Calculated properties

CrZrMg2 (P4/nmm), spin polarization neglected by r2SCAN meta-GGA => ρ 4.12 g/cc, cohesion energy 3.03 eV per atom, DOS at EF 0.523 per eV per atom
TiSbTe4 (P3) by PET-MAD, harmonic, on a structure that the potential relaxed and DFT didn't => wavenumber of the lowest-lying q = 0 optical phonon computed with an ML potential (negative for an unstable mode) -36 cm^-1, ω_max(Γ) (MLIP, no LO-TO splitting) 276 cm^-1, minimum phonon frequency over cell-doubling q-points with a machine-learned interatomic potential (negative values denote imaginary frequencies) -36 cm^-1, MLIP minimum phonon frequency ω_min (negative if imaginary, otherwise 0) -36 cm^-1, maximum phonon frequency (machine-learning potential) 276 cm^-1
Ni4HfAs4 (P21/m) by r²SCAN+rVV10 => magnetic moment 0.0 μB/atom
C69N4 (R3) by r²SCAN+rVV10 => magnetic moment 0.0 μB/atom
InVO4 (P-1) by r2SCAN meta-GGA => formation energy per atom -2.2 eV per atom
Bi3NbO3 (P21), no spin by r²SCAN+rVV10 => formation energy per atom -1.5 eV per atom
GaGeNbO6 (P321), spin polarization neglected by r²SCAN+U => ρ 6.06 g/cc
Pd2Co6C (P4/mmm) by r2SCAN meta-GGA => formation energy per atom 0.2 eV per atom
RuNpMgO6 (Pmmn) by r2SCAN meta-GGA (remark: the magnetic order is undecided) => magnetic moment 0.1 μB/atom
Hf2SrBaN4 (Cmc21) by r2SCAN meta-GGA => magnetic moment 0.0 μB/atom
zinc-blende iron arsenide (F-43m) by r2SCAN meta-GGA => highest magnetic moment on any atom 3.23 Bohr magnetons, μ_0M_s 0.00 T, magnitude of the spin polarization at the Fermi level 0.00 %, FM stabilisation energy against the most favourable competing order -334.1 meV per magnetic atom [expt.: FeAs (orthorhombic MnP-type, Pnma): ordered moment = 0.5 μB (powder, for Fe, 12 K, neutron diffraction)]
NbCr2O6 (P42/mnm) by r²SCAN+U => highest magnetic moment on any atom 2.15 Bohr magnetons, μ_0M_s 0.62 T, magnitude of the spin polarization at the Fermi level 100 %, FM stabilisation energy against the most favourable competing order 37 meV per magnetic atom
LaAsSe (C2/m) by HSE06 hybrid DFT => calculated direct band gap 0.90 eV, calculated band gap with SOC 0.86 eV
CuLu3O5 (R-3) by r2SCAN meta-GGA => average volume per atom 13 Å³ per atom
zircon-type scandium vanadate by r2SCAN meta-GGA => average volume per atom 12 Å³ per atom [expt.: volume = 11.72 Å³/atom (diffraction)]
Mn4NH3 (Pm-3m) by r2SCAN meta-GGA => formation energy per atom -0.2 eV per atom
YbSiBr6 (R-3) by r²SCAN+rVV10 => average volume per atom 28 Å³ per atom
Sc2PtS4 (P-1) by r²SCAN+rVV10 => average volume per atom 20 Å³ per atom
PdBa2O3 (Immm) by r2SCAN meta-GGA => magnetic moment 0.0 μB/atom
SiB2CS2 (P3m1) by r²SCAN+rVV10 => ρ 2.75 g/cc, energy relative to competing phases 36 meV/atom, cohesion energy 5.63 eV per atom
Cu2SrO3 (I41/amd) by r²SCAN+U (remark: not an altermagnet) => degree of spin polarisation of a current flowing in the best direction 0.00 %, maximal altermagnetic spin-splitting energy 0.00 eV, mean altermagnetic band splitting 0.000 eV
MoMnGa8 (Pm-3m), double counting: fixed, bands: pbesol, kelvin: 600 by PBEsol+DMFT at 600 K with a fixed double counting => proportion of states on the magnetic ions at the poorer edge of the DMFT band gap, defined as 0 if the gap is absent or set by a broad band 0.00 %
IrBiYSe5 (Pmn21) by r²SCAN+rVV10 => formation energy per atom -0.9 eV per atom
HgGeTe (P3m1) by r²SCAN+rVV10 => magnetic moment 0.0 μB/atom